According to r2SCAN+rVV10, monoclinic MoSnS2Se2 (C2/m) has a calculated VBM–CBM gap of 0.00 eV.
At the GGA-PBEsol level, tetragonal Tl2NbO3F (I4mm) (uniaxial [100] strain of -1%) shows a mean atomic volume of 16.5 A^3/atom.
At the MACE-MPA-0 (machine-learned potential) level, tetragonal CdCo2AsP (I4mm) shows a softest optical mode frequency at q = 0 (negative if unstable) of 87.24 1/cm.
At the r2SCAN meta-GGA level, Lu4Sb3Se (Pmm2) shows a density of states within about 0.2 eV of the Fermi energy of 0.308 states/eV per atom.
At the PET-MAD-S 1.6 (machine-learned potential) level, ZnAt2 (I-42d) (remark: doubtful: it relaxed to a cell whose proportions differ from the given one's by over 8%) shows a formation enthalpy of -0.71 eV atom⁻¹.
At the HSE12s level, orthorhombic CrMoAs2 (Pmc21) (at 8 GPa) shows a calculated VBM–CBM gap of 0.00 eV.
At the RPA@r2SCAN level, NaAuF4 (P4/mmm) shows a formation enthalpy of -1.26 eV atom⁻¹.
At the r2SCAN meta-GGA level, tetragonal TiMoCo6 (P4/mmm) (P4/mmm ordering, 33% unlike pairs) shows a mean atomic volume of 11.2 A^3/atom.
According to HSE06 hybrid DFT, trigonal Zr2PdMn3Al2 (P3m1) ((10-10)-plane biaxial strain: -1.6%) has a magnetization M of 1.27 μB/atom.
According to PET-OMAD-S (machine-learned potential), rhombohedral Mg2Zn3S4Te (R3m) has a bulk modulus B of 59 GPa.
According to SevenNet-l3i5 (machine-learned potential), tetragonal V8Pt (I4/mmm) has a formation enthalpy of -0.14 eV atom⁻¹.
According to evGW0@r2SCAN, monoclinic BaSrLaBiO6 (Cm) (fixed BaSrLaTaO6 cell) has a calculated lowest direct bandgap of 4.722 eV and a 50th-percentile optical transition energy of 10.38 eV.
According to r2SCAN+D3(BJ), W3TiS6Te2 (Imm2) has a formation enthalpy of -0.84 eV atom⁻¹.
According to PBEsol+DMFT, tetragonal Ba2Nb5O9 (P4/mmm) ((001)-plane biaxial strain: +1%) has a maximum long-time d-shell magnetic moment in the paramagnetic phase of 0.161 μB, a highest instantaneous on-site magnetic moment of the d electrons of 1.554 μB and an effective mass enhancement of 1.167.
According to GGA-PBEsol, orthorhombic Ru5RhCo10 (C222) has a formation enthalpy of 0.13 eV atom⁻¹.
At the HSE06 hybrid DFT level, trigonal Ni7PtSn8 (P-3m1) (uniaxial [1-100] strain of -0.75%) shows a calculated VBM–CBM gap of 0.00 eV.
According to r2SCAN meta-GGA, CaLa2MnO6 (R-3) has a G_VRH of 54.25 GPa, a Young's modulus (Voigt–Reuss–Hill average) of 144.1 GPa, a C11 of 241.7 GPa, a C12 of 97.50 GPa, a C13 of 86.15 GPa and a C33 of 235.7 GPa.
At the HSE06@PBE level, a two-dimensional structure of WSeTe shows a calculated VBM–CBM gap of 1.76 eV.
According to r2SCAN meta-GGA, cubic Au2MoO4 (Fd-3m) has a mean atomic volume of 14.9 A^3/atom.
According to r2SCAN meta-GGA, monoclinic Zn2P2O7 (P21/c) has a hole effective mass mh* harmonically averaged over directions of 1.875 m_0 and a largest normal-mode wavenumber at the simulation cell's Brillouin-zone center of 1227 1/cm.
According to GGA-PBEsol, wurtz-stannite MgCu2SiS4 ((100)-plane biaxial strain: +1.5%) has a mean atomic volume of 18.6 A^3/atom. Experimentally, unstrained MgCu2SiS4 (Pmn21) has a volume of 18.83 Å³/atom (293 K, diffraction).
At the r2SCAN meta-GGA level, monoclinic AuCu3Sn4 (C2/m) shows a d_min(Sn–first shell) of 2.666 Å and a longest Sn–neighbour distance in the first coordination sphere of 2.812 Å.
At the r2SCAN meta-GGA level, HfZrAg8 (C2/m) (+1.2% uniaxial strain along [100]) shows a density of states within about 0.2 eV of the Fermi energy of 0.417 states/eV per atom, a strain energy per atom of 0.587 meV per atom and a uniaxial normal stress (compression negative) of 1.026 GPa.
According to GGA-PBEsol, hexagonal Ti4InAs3 (P63/mmc) ((11-20)-plane biaxial strain: +3%) has a mean atomic volume of 18.4 A^3/atom.